| Formula | Symmetry | System | Functional | Remark | Result | experimental value |
|---|---|---|---|---|---|---|
| Hf2TiW3C2 | P3m1 | - | mBEEF | - | formation energy -0.06 eV/atom | - |
| TiIr | P4/mmm, No. 123 | - | DFT-HSE06 | - | volume 14.7 Å³/atom | volume = 15.21 Å³/atom (diffraction) |
| CCl$_3$F$_3$Si | C2/m, No. 12 | at 1 GPa | HSE06+D3 | - | volume 19.8 Å³/atom | CCl3F3Si (C2/m) at ambient pressure: volume = 21.24 Å³/atom (diffraction) |
| MgTi$_3$Ir$_4$ | R$\bar{3}$m, No. 166 | - | DFT-PBEsol | - | density of states within about 0.2 eV of the Fermi level 1.170 states/eV per atom | - |
| Ti$_5$Ga$_6$ | Cmmm, No. 65 | - | mBEEF | doubtful: it includes the strain energy of another functional's geometry | formation energy -0.49 eV/atom | - |
| TmCsTe$_2$ | R$\bar{3}$m, No. 166 | on the lattice of TmTlTe2 | HSEsol | - | largest spin moment on one atom 1.978 μB | - |
| InPbGaF$_6$ | P312, No. 149 | on the lattice of InCdGaF6 | DFT-r2SCAN | - | onset of strong absorption (10 per μm) 3.476 eV; reflectance at 589 nm 8.992 %; refractive index at 589 nm 1.857; extinction coefficient at 589 nm 0.000; refractive index at 193 nm 1.329; extinction coefficient at 193 nm 0.619 | - |
| Ti$_3$Cu | Pm$\bar{3}$m, No. 221 | -0.5% biaxial strain in the (110) plane | rSCAN | - | density of states within about 0.2 eV of the Fermi level 1.554 states/eV per atom; mean Fermi velocity 1.665 10⁵ m/s | - |
| Hg$_2$Zn$_2$SeTe$_3$ | P$\bar{4}$m2, No. 115 | - | DFT-HSE06 | - | formation energy -0.47 eV/atom | - |
| Ca2Cu2CoO2S2 | I4/mmm | - | MACE-MPA-0 (machine-learned potential) | doubtful: it relaxed to a cell whose proportions differ from the given one's by over 8% | elastic constant C44 38.81 GPa; Poisson's ratio (Hill average) 0.270; longitudinal speed of sound in a polycrystal 5.531 km/s; transverse speed of sound in a polycrystal 3.103 km/s; elastic Debye temperature 421.2 K | - |
| C$_{12}$H$_6$Te$_6$ | C2/c, No. 15 | - | r2SCAN+D3(BJ)-ATM+SOC | - | hole mass (harmonic mean over directions) 0.944 m_e | - |
| Pd3Al | I4/mmm | - | PET-OMAD-S (machine-learned potential) | - | elastic constant C44 84.55 GPa; Poisson's ratio (Hill average) 0.382 | - |